Calculated properties

Formula, Symmetry, Case, Functional, Remark, Result, experiment
CoSnCl₄F₂, "P-1, No. 2", -, SevenNet-0 (machine-learned potential), -, G_H 15.05 GPa; E_VRH 37.48 GPa; highest phonon frequency at q = 0 for the cell used in the calculation 454.1 cm⁻¹; Poisson's ratio (Hill) 0.246; longitudinal wave velocity of the polycrystalline aggregate 3.716 km/s; S-wave velocity of the polycrystalline material 2.158 km/s, -
BaScB₂O₆, "R-3, No. 148", -, OFR2, -, mean atomic volume 12.9 Å³/atom, -
K₂NaIrH₆, "Fm-3m, No. 225", -0.8% equibiaxial strain in (110), DFT (PBEsol), without LO-TO splitting, maximum zone-center phonon frequency (no LO-TO splitting) 2044 cm⁻¹, -
Ti₂SiC, "P4/mmm, No. 123", +1% strain applied along the [100] axis, MS1, -, mean atomic volume 13.4 Å³/atom, -
Y₃LuO₆, "P3m1, No. 156", -, vdW-DF2, doubtful: it includes the strain energy of another functional's geometry, ΔE_f -3.88 eV/atom, -
Cu3Au-type Mn₃Ge, -, +1% equibiaxial strain in (001), HSEsol, -, electronic DOS in a window of about ±0.2 eV centered on the Fermi energy 0.599 states/eV per atom; spin polarization near the Fermi level -57.38 %; highest spin moment of any atom 4.282 μ_B, "unstrained Mn3Ge (Pm-3m): ordered moment = 0.87 μB (powder, for Mn, saturation magnetisation per Mn)"
layered perovskite NaLaTiO₄, -, -, G0W0+BSE, -, refractive index at λ = 589 nm from the Bethe–Salpeter equation 2.060, -
TaV₂MoO₆, "R3, No. 146", -, DFT (PBEsol), doubtful: it relaxed to a cell whose proportions differ from the given one's by over 8%, calculated E_gap 0.00 eV, -
BaPb₃SbSe₂Br, "Immm, No. 71", -, DFT (r2SCAN), doubtful: the cell and its end members may not have kept one structure, enthalpy of mixing ΔH_mix from the I4/mmm end members Ba₄SbSe₂Br and Pb₄SbSe₂Br 12.43 meV per atom, -
AlB2-type CrB2, P6/mmm, "+2.25% biaxial strain in the (11-20) plane, other dimensions held", SOGGA, -, lowest q = 0 optical phonon frequency ν_opt (minus sign if imaginary) 399.6 cm⁻¹, -
GeSe₂, "I-42d, No. 122", +1.5% equibiaxial strain in (110), rVV10, doubtful: it relaxed to a cell whose proportions differ from the given one's by over 8%, mean atomic volume 28.3 Å³/atom, -
Ti₅Pt₃, "P4/mmm, No. 123", -, vdW-DF2, -, mean atomic volume 17.1 Å³/atom, -
CaTl2Br4, C2/m, -, DD-PBE0, -, calculated E_gap 4.74 eV, -
Sc₂AlN₃, "I4/mmm, No. 139", +2% equibiaxial strain in (001), MACE-MPA-0 (machine-learned potential), -, mean atomic volume 11.0 Å³/atom, -
BiInO₂S, "P4mm, No. 99", constrained to the BiGaO₂S lattice, DD-RSH-CAM, -, calculated minimum vertical band gap 4.410 eV, -
LiYSeTe, "P3m1, No. 156", -, DFT (r2SCAN), doubtful, average electron effective mass 0.90 m_0, -
Nb₄AlGeC₂, "P-6m2, No. 187", -, SG4, -, ΔE_f -0.63 eV/atom, -
Ag₂CdO₄, "I4₁/a, No. 88", -, DFT (r2SCAN), -, average electron effective mass 2.50 m_0, -
Pd₃Au, "I4/mmm, No. 139", pressurized to 2 GPa, EAM (force field), without LO-TO splitting, maximum zone-center phonon frequency (no LO-TO splitting) 195 cm⁻¹, -
YInSc2Te2, P4mm, -0.8% biaxial strain in the (001) plane, DFT (r2SCAN), -, electronic DOS in a window of about ±0.2 eV centered on the Fermi energy 0.963 states/eV per atom; energy relative to the unstrained structure 1.092 meV per atom; avg. in-plane stress (+ = tension) -0.662 GPa, -
AcZn₂VN₄, "I-42m, No. 121", -, MACE-MPA-0+D3(BJ) (machine-learned potential), -, lowest q = 0 optical phonon frequency ν_opt (minus sign if imaginary) 115.8 cm⁻¹, -
KAgCdS₂, "P2/c, No. 13", -, r2SCAN+D4+SOC, -, ΔE_f -0.83 eV/atom, -
Ag2GeS2Te, Cmc21, +4.5% shear strain between [010] and [001], DFT (PBEsol), -, lowest q = 0 optical phonon frequency ν_opt (minus sign if imaginary) 22.11 cm⁻¹, -
ScTaO₄, "I-4m2, No. 119", -, OFR2, -, mean atomic volume 13.1 Å³/atom, -